Within vdW-DF-cx, hafnon (hafnium silicate) ((110) biaxial strain, ε = +2%) is found to have a cell volume per atom of 11 Å3/atom. Measurements on unstrained HfSiO4 (I41/amd) find a volume of 10.73 Å³/atom (diffraction).

Sr2GaO3H (space group I4mm) was studied in DD-r2SCANH, where its calculated minimum direct band gap equals 5.869 eV.

Within rVV10, carbon diselenide (CSe₂) (space group C2/c) (remark: without LO-TO splitting) is found to have a highest-frequency Γ mode without LO–TO splitting of 1210 cm^-1.

HfNbTi₂N₄ (space group Cmmm) was studied in PET-OMAD-S (machine-learned potential), where its heat of formation equals -1.7 eV per atom.

Within r2SCAN, HfZr₂Ti₃Al₆ (space group C2/m) is found to have a heat of formation of -0.4 eV per atom.

Sc4In3N7 (space group R3m) was studied in r2SCAN, where its calculated minimum direct band gap equals 1.755 eV.

Within PBEsol, In₂TeMoO₈ (space group Cmmm) is found to have a polycrystalline shear modulus in the Voigt-Reuss-Hill approximation of 72.55 GPa, an E_VRH of 188.4 GPa, an isotropic Poisson ratio (VRH) of 0.298, a polycrystalline P-wave velocity of 6.273 km s⁻¹, a polycrystalline transverse sound velocity of 3.364 km s⁻¹ and a Debye temperature from elastic constants of 481.4 K.

scandia (Sc₂O₃) (space group C2/m) was studied in r2SCANh, where its calculated minimum direct band gap equals 5.455 eV. Experiment gives Sc2O3 (Ia-3) a band gap of 6.0 eV (approximate).